Computed values

Crystal  Symmetry  System  Theory  Remark  Result  expt.
WTi₅C₄Si₂  P3m1  Bi incorporated on the Si sublattice (Bi_Si) (next to 6 Ti), 1 out of 8  TM  -  density of electronic states g(E) within roughly 0.4 eV on either side of the Fermi level 0.317 states/eV per atom  -
hafnium molybdenum germanide HfMoGe  Pnma  (100)-oriented surface, d_slab = 13.9 Å  HSE12s  -  density of electronic states g(E) within roughly 0.2 eV on either side of the Fermi level 0.427 states/eV per atom  -
L12 Ni₃Fe  -  Re incorporated on the Ni sublattice (Re_Ni), 1 out of 24  LDA  doubtful: it includes the strain energy of another functional's geometry  energy of substitution 0.64 eV  -
potassium silver cobalt hydride K₂AgCoH₆  P3̄m1  neutral interstitial K (Kᵢ), 30-atom supercell, referenced to the pure elements  vdW-DF3-opt1  doubtful: it includes the strain energy of another functional's geometry  E_f 0.94 eV  -
magnesium molybdenum nitride MgMoN₂  P6₃/mmc  -  GW (G0W0@r²SCAN)  -  calculated bandgap energy 1.29 eV  -
titanium indium nitride Ti₂In₂N  R3̄m  (101̄1)-oriented surface, d_slab = 5.4 Å  r²SCAN  -  electron work function 3.52 eV  -
nickel(II) orthosilicate spinel  -  S incorporated on the O sublattice (S_O), 1 out of 16  PBEsol+DMFT  -  largest lasting magnetic moment of any d shell in the paramagnetic regime 1.896 μB; max. d-shell μ_inst 1.923 μB  -
Sc3Ga  Pm-3m  (311) surface, 7.8 Å film  GGA-PBEsol  -  calculated bandgap energy 0.00 eV  -
NbIr2  P-1  -  r²SCAN  -  atomic volume 15.4 Å³/atom  -
ScBi₂SbTe₆  Pm  -  HISS  doubtful  CBM effective mass 0.29 mₑ  -
ZrW2O8  C2/c  -  r²SCAN  -  E_onset (α = 10 μm⁻¹) 4.039 eV; reflectivity at 589 nm 16.26 %; refractive index at a wavelength of 589 nm 2.352; extinction coefficient k at 589 nm 0.000; refractive index at a wavelength of 193 nm 2.049; extinction coefficient k at 193 nm 1.214  -
LaScZn₄ intermetallic  F4̄3m  Y incorporated on the Sc sublattice (Y_Sc), 1 out of 4  r²SCAN  -  density of electronic states g(E) within roughly 0.4 eV on either side of the Fermi level 0.595 states/eV per atom  -
PdBiSe  P213  -  r²SCAN  -  lattice parameter along the a axis 6.498 Å  a = 6.432 Å
LaSbO4  C2/c  -  GGA-PBEsol  -  formation enthalpy -2.38 eV/atom  -
α-titanium  P6₃/mmc  substitutional Au dopant (Au_Ti), 1 out of 36  r²SCAN+rVV10  -  energy of substitution -0.80 eV  -
NiFe intermetallic  P4/nmm  (100)-oriented surface, d_slab = 6.1 Å  EAM (force field)  -  surface energy γ 1.97 J m⁻²  -
Cs₂Ca₂AsSb  P4mm  -  r²SCAN  -  G_VRH 10.24 GPa; Young's modulus E in the Hill approximation 26.17 GPa; elastic constant C11 42.13 GPa; elastic constant C12 6.28 GPa; elastic constant C13 12.68 GPa; elastic constant C33 29.78 GPa  -
TaCl₃Br  Immm  S incorporated on the Br sublattice (S_Br), 1 out of 8  r²SCAN+D3(BJ)  -  lattice parameter along the a axis 6.902 Å; lattice parameter b 8.133 Å; c 9.257 Å; average bond length at the dopant site (2 nearest neighbors) 2.337 Å; ΔV_atom/V_atom -0.286 %  -
vanadium boride V₃B₂  P4/mbm  F incorporated on the B sublattice (F_B), 1 out of 12  HSE  -  energy of substitution 1.61 eV  -
Mg₄La₃ intermetallic  I4/mmm  neutral interstitial La (Laᵢ), cell size N_atoms = 35  GGA-PBEsol  -  density of electronic states g(E) within roughly 0.4 eV on either side of the Fermi level 0.901 states/eV per atom  -
Ge₂Si(001) surface  P2₁  hydrogen-terminated film, 11.7 Å thick  HSE  -  calculated minimum direct band gap 1.848 eV; excess energy per unit surface area vs. the bulk and free H₂ molecules 0.345 J m⁻²  -
fluorite-type PtIn₂  -  Cd incorporated on the In sublattice (Cd_In), 1 out of 16  HSE  -  energy of substitution 0.36 eV  -
orthorhombic ruthenium diboride  -  -  TM  doubtful: the average over energy may be far from the value at the Fermi level itself, and can even change the other way  density of electronic states g(E) within roughly 0.4 eV on either side of the Fermi level 0.256 states/eV per atom  -
In3SbS6  P21/m  (010) surface, 5.8 Å film  rMS-RPBEl  -  CBM depth below vacuum 4.61 eV  -
Pb₂SSe  Pmmm  -  GGA-PBEsol  -  calculated electronic gap between occupied and empty levels 0.127 eV  -
barium palladium antimonide BaPd₂Sb₂  -  (100) slab, ~7 Å thick, outermost Pd replaced by Pt  r²SCAN  -  density of electronic states g(E) within roughly 0.2 eV on either side of the Fermi level 0.568 states/eV per atom  -
AuAg₄In intermetallic  C2/m  -  r²SCAN+SOC  -  density of electronic states g(E) within roughly 0.2 eV on either side of the Fermi level 0.291 states/eV per atom  -
lanthanum nickel silicide La₂Ni₃Si₂  C2/m  (001)-oriented surface, d_slab = 5.9 Å  WC  -  electron work function 2.96 eV  -
MoTlOCl₄  -  2D sheet  HSE03  -  CBM depth below vacuum 5.07 eV  -
CoPtZn₂ intermetallic  Fm3̄m  -  HSE  -  density of electronic states g(E) within roughly 0.2 eV on either side of the Fermi level 0.286 states/eV per atom; Fermi velocity averaged over the Fermi surface 7.694 10⁵ m/s  -
Ca₂Rh₃Zn intermetallic  R3̄m  Ga incorporated on the Zn sublattice (Ga_Zn), 1 out of 4  HSEsol  -  density of electronic states g(E) within roughly 0.4 eV on either side of the Fermi level 0.399 states/eV per atom  -
barium strontium calcium telluride Ba₂SrCaTe₄  P2/m  -  r²SCAN  doubtful  CBM effective mass 0.38 mₑ  -